Crystal; Space group; System; experiment; Functional; Remark; Result
tetragonal BaSr₂GaO; No. 123; -; -; GGA-PBEsol; -; "elastic tensor component C33 77.85 GPa; elastic tensor component C44 26.22 GPa; Drude ħω_p (rms average over x, y and z) 2.918 eV; intraband plasma energy for polarisation parallel to the basal plane 3.090 eV; free-carrier plasma energy in the c direction 2.541 eV; direction-averaged ρλ 20.70 10⁻¹⁶ Ω m²"
cubic CaMgGe; No. 216; -; -; r²SCAN; -; directionally averaged hole effective mass (harmonic mean) 0.995 mₑ
tetragonal CaAl₂Se₄; No. 97; -; -; GGA-PBEsol; -; "elastic tensor component C33 117.1 GPa; elastic tensor component C44 24.31 GPa; νH 0.263; longitudinal wave velocity of the polycrystalline aggregate 4.074 km s⁻¹; polycrystalline transverse sound velocity 2.310 km s⁻¹; Debye temperature ΘD from the average sound velocity 263.8 K"
trigonal Ga₄Al₂PSb₅; No. 156; -; -; r²SCAN; doubtful: the gap is so narrow that the bands may be inverted; effective mass of electrons 0.15 mₑ
rhombohedral BaV₂As₂O₁₁; No. 166; -; -; HSE; -; calculated direct gap Eg,dir 1.719 eV
ZnYPd2; P4/mmm; -; -; r²SCAN; -; mean atomic volume 17.7 Å³ per atom
fluorite-type MgF₂; -; -; -; r2SCAN+D4; doubtful: it includes the strain energy of another functional's geometry; ΔE relative to the rutile structure 167.2 meV/atom
cubic Ti₃AlB; No. 221; -; -; LAK; -; ΔHf -0.42 eV atom⁻¹
tetragonal IrNiCuAl₃; No. 99; -; -; r2SCAN-L; -; mean atomic volume 12.8 Å³ per atom
zinc-blende SiGe; F-43m; +2.4% biaxial strain in the (110) plane, other dimensions held; -; PET-MAD-S 1.6 (machine-learned potential); -; "strain energy 13.95 meV/atom; average of the two in-plane principal stresses (tension taken as positive) 4.162 GPa"
α-B; No. 166; ε_[112̄0] = +2.25%, uniaxial; -; MACE-MPA-0 (machine-learned potential); -; "strain energy 2.640 meV/atom; axial stress under uniaxial loading (tensile positive) 5.020 GPa"
orthorhombic PbHfO₃; No. 46; -; PbHfO3 (Pbam): volume 13.97 Å³/atom (diffraction); r²SCAN; -; mean atomic volume 15.2 Å³ per atom
monoclinic Ag₃Al₅; No. 10; -; -; GGA-PBEsol; -; mean atomic volume 16.3 Å³ per atom
tetragonal LuSbS; No. 139; lattice fixed to that of LuSbSe; -; GGA-PBEsol; -; density of states N(E) averaged over approximately EF ± 0.2 eV 0.079 states/eV per atom
orthorhombic CdHgZn₂Se₄; No. 38; -; -; GGA-PBEsol; -; mean atomic volume 25.2 Å³ per atom
tetragonal Na₂HgSe₂; No. 139; -; -; LDA; -; mean atomic volume 27.4 Å³ per atom
hexagonal ordered Mo₀.₅W₀.₅S₂; No. 187; -; Mo0.5W0.5S2 (alloy, P63/mmc): band gap 1.4 eV (photoluminescence at ambient conditions); PBEsol+DMFT; -; calculated bandgap energy 0.86 eV
Ga2GeSe; I-42d; at 2 GPa; -; HSE; without LO-TO splitting; highest optical phonon frequency at Γ 307 cm-1
Rh3Mg2In; P4/mmm; -; -; r²SCAN; -; "density 8.522 g cm⁻³; ⟨dNN⟩ 2.702 Å; lattice parameter along the a axis 3.141 Å; unit-cell edge length c 9.323 Å; mean distance d_avg of the 14 nearest atoms from the Mg site 2.880 Å"
trigonal Sc₃InY₂N₆; No. 156; -; -; r2SCAN+SOC; -; ΔHf -1.69 eV atom⁻¹
rhombohedral KN₃; No. 166; -; -; rMS-RPBEl; -; effective mass of electrons 1.16 mₑ
In3PAsN; Imm2; -; -; r2SCAN+D3(BJ)-ATM+SOC; -; mean atomic volume 22.4 Å³ per atom
Sr2Bi3; Immm; -; -; GGA-PBEsol; -; bulk modulus B 38 GPa
tetragonal GeO₂; No. 82; -; GeO2 (rutile, P42/mnm): band gap 4.68 eV; HSE; -; calculated direct gap Eg,dir 5.775 eV
trigonal WSi₅C₆; No. 156; -; -; r2SCAN+SOC; -; calculated bandgap energy 0.00 eV
BaCuSnGe2; I4mm; -; -; GGA-PBEsol; -; "phonon contribution to the basal-plane electrical resistivity at 300 K 11.01 μΩ cm; e-ph resistivity at 300 K (I ∥ c) 59.00 μΩ cm; electron-phonon interaction constant lambda 0.328; mean free path le of conduction electrons at 300 K 12.06 nm"
trigonal BaCaZn₂Ge₂; No. 164; -; -; HSEsol; -; density of states N(E) averaged over approximately EF ± 0.2 eV 0.114 states/eV per atom
tetragonal SnBiO₂I; No. 107; -; -; r2SCAN+rVV10; -; "density 7.393 g cm⁻³; ⟨dNN⟩ 2.519 Å; lattice parameter along the a axis 3.951 Å; unit-cell edge length c 14.00 Å; mean distance d_avg of the 21 nearest atoms from the I site 3.879 Å"
triclinic Rb₃LuBrCl₅; No. 1; -; -; r²SCAN; doubtful; directionally averaged hole effective mass (harmonic mean) 4.977 mₑ
tetragonal Nb₄Si₃GeTe₄; No. 121; -; -; rVV10; -; mean atomic volume 22.0 Å³ per atom
cubic Pb₃As₄; No. 215; -; -; r²SCAN; -; "density 7.186 g cm⁻³; ⟨dNN⟩ 2.745 Å; lattice parameter along the a axis 5.971 Å; mean distance d_avg of the 4 nearest atoms from the Pb site 2.745 Å"
L21 TiCu₂Al; -; (001) plane strained biaxially by +0.8%; unstrained TiCu2Al (Fm-3m): volume 13.66 Å³/atom (diffraction); MS0; -; mean atomic volume 13.3 Å³ per atom